PBEsol predicts that LaIn3 in Pm-3m has a resistivity at 300 K of 16.1 μΩ cm. In experiments on it, the resistivity is 15.7 μΩ cm (AuCu3 type, single crystal, 300 K, four-probe dc).

PET-MAD-S 1.6 (machine-learned potential) gives fluorite-type lanthanum dihydride (-1% (001) biaxial strain) (remark: without LO-TO splitting) a highest zone-center phonon of 969 cm-1.

GFN1-xTB (tight binding) gives 2H-silicon carbide (uniaxially strained by +1.2% along [0001]) a volume of 11.4 Å³/atom. As measured, unstrained SiC (P63mc) has a volume of 10.34 Å³/atom (diffraction).

PBEsol predicts that half-Heusler ZrCoSb in F-43m has an elastic constant C44 of 72.37 GPa, a Poisson's ratio (Hill average) of 0.262, a longitudinal speed of sound in a polycrystal of 5.641 km/s, a transverse speed of sound in a polycrystal of 3.205 km/s and an elastic Debye temperature of 403.2 K. As measured, it has a longitudinal speed of sound of 5.488 km/s (half-Heusler, ceramic), a transverse speed of sound of 3.192 km/s and a Debye temperature of 392 K (polycrystal, from elastic constants, from speeds of sound).